Calculated properties

BiSc3O4Cl4 [P4mm]; r2SCAN+rVV10; average volume per atom: 16.7 Å³/atom
intermetallic MgAu4Sn5 [Cm]; r2SCAN; average volume per atom: 23.5 Å³/atom
lithium beryllium hydride (LiBe5H11) [P2_1/c]; r2SCAN; average volume per atom: 8.0 Å³/atom
cubic CaSiO3 perovskite [Pm-3m]; r2SCAN0; average volume per atom: 8.9 Å³/atom; vs experimental value: CaSiO3 (P-1): volume = 13.36 Å³/atom (diffraction)
H1 O10 Ru3 Sr2 [Cm]; r2SCAN; average volume per atom: 12.3 Å³/atom
I1 N1 Th1 [P4/nmm]; optB88-vdW; average volume per atom: 26.4 Å³/atom
cerium nickel aluminum germanide (CeNi2Al4Ge2) [P-3m1]; r2SCAN; average volume per atom: 17.3 Å³/atom
Cl3 H3 O1 [R3m]; r2SCAN+D4; average volume per atom: 22.1 Å³/atom
tungsten chloride (WCl4) [Ccc2]; r2SCAN+U+rVV10; average volume per atom: 25.3 Å³/atom
F3 Fe2 O1 [Amm2]; r2SCAN+U; average volume per atom: 11.6 Å³/atom
sodium titanium vanadium oxide (NaTi2VO6) [C2/m]; r2SCAN+U; average volume per atom: 11.4 Å³/atom
nickel cobalt selenide (Ni2CoSe3) [P6_3/mcm]; r2SCAN; average volume per atom: 16.0 Å³/atom
NaCuV2O6 [R-3]; r2SCAN; average volume per atom: 10.6 Å³/atom
B20 CrGe; PBE; average volume per atom: 13.7 Å³/atom
calcium yttrium niobium oxide (Ca2YNbO6) [P2_1]; r2SCANh; average volume per atom: 12.9 Å³/atom
KLuSe2 [R-3m]; r2SCAN; average volume per atom: 27.9 Å³/atom